DFT results

## antiperovskite Mg3NAs
PBEsol results
volume: 15 Å³ per atom

## TaRh7 (space group Fm-3m, No. 225)
HSE06 results
volume: 14 Å³ per atom

## RuPt2Zn (space group I-4m2)
HSE06 results
volume: 14 Å³ per atom

## TiCoAl (space group I4mm, No. 107), -1.5% axial strain in the [001] direction
MS1 results
volume: 13 Å³ per atom

## Ba2Zn3S5 (space group Cmmm, No. 65)
MACE-MPA-0 (machine-learned potential) results
volume: 26 Å³ per atom

## WMnIrRh (space group I-4m2, No. 119)
PET-OMat-S (machine-learned potential) results
remark: not the ground state
volume: 14 Å³ per atom

## Ca2V2O7 (space group C2/m)
r2SCAN results
volume: 15 Å³ per atom

## Ca2PbI6 (space group C2/m, No. 12)
rVV10 results
volume: 41 Å³ per atom

## In2SnSe4 (space group C2/m, No. 12)
BLYP results
volume: 31 Å³ per atom

## LaIrNi (space group Imma, No. 74)
HSE06 results
volume: 17 Å³ per atom

## BaHfN2 (space group P4/nmm, No. 129)
HSE06 results
volume: 18 Å³ per atom

## BaSiS3 (space group C2/m, No. 12)
HSE06 results
volume: 26 Å³ per atom

## MgCd2SnO4 (space group R3m, No. 160)
PET-OMat-S (machine-learned potential) results
volume: 16 Å³ per atom

## Nb2VAu (space group P4/mmm, No. 123)
PBEsol results
volume: 16 Å³ per atom

## AgSe2O5 (space group C2/c, No. 15)
r2SCAN+D4 results
volume: 15 Å³ per atom

## Cs3Rb2CuSb2 (space group R-3m)
r2SCAN results
volume: 42 Å³ per atom

## VAg2 (space group P6/mmm, No. 191)
PBEsol results
remark: not the ground state; doubtful
volume: 16 Å³ per atom

## PtNi2Al (space group I-4m2, No. 119)
LDA results
volume: 12 Å³ per atom

## BaFe2PAs (space group I4mm, No. 107)
r2SCAN+rVV10 results
volume: 18 Å³ per atom

## CaMg2Bi2 (space group P-3m1), at 1 GPa
r2SCAN results
volume: 29 Å³ per atom
measured: CaMg2Bi2 (P-3m1) at ambient pressure: volume = 29.76 Å³/atom (diffraction)

## TaNbAsBi (space group Pmm2, No. 25)
vdW-DF3-opt1 results
volume: 20 Å³ per atom

## Zn4S2SeTe (space group Pm, No. 6), +0.8% axial strain in the [100] direction
PET-MAD-S 1.6+D3(BJ) (machine-learned potential) results
volume: 22 Å³ per atom

## AuCuIn2O4 (space group P-6m2, No. 187)
PET-MAD-S 1.6 (machine-learned potential) results
volume: 14 Å³ per atom

## KLaSn2O6 (space group Imm2, No. 44)
r2SCAN results
volume: 13 Å³ per atom

## BaCaF2 (space group C2/m, No. 12)
HSE06 results
volume: 27 Å³ per atom

## Cu2InGaS4 (space group I-4)
PBEsol results
volume: 19 Å³ per atom

## K4ZnSb2 (space group R-3m, No. 166)
vdW-DF2 results
volume: 45 Å³ per atom

## Mg5PdZn (space group P4/mmm, No. 123)
HISS results
volume: 20 Å³ per atom

## Ba2ScAuO6 (space group Fm-3m, No. 225)
Hartree-Fock results
volume: 14 Å³ per atom

## LiAgS (space group Cmme, No. 67)
PET-OMat-S+D3(BJ) (machine-learned potential) results
volume: 18 Å³ per atom

## CrAu2 (space group P6_3/mmc, No. 194)
r2SCAN results
remark: not the ground state
volume: 17 Å³ per atom

## SrNiRuGe2 (space group I-4m2, No. 119), biaxially strained by -3% in the (001) plane
r2SCAN+rVV10 results
volume: 18 Å³ per atom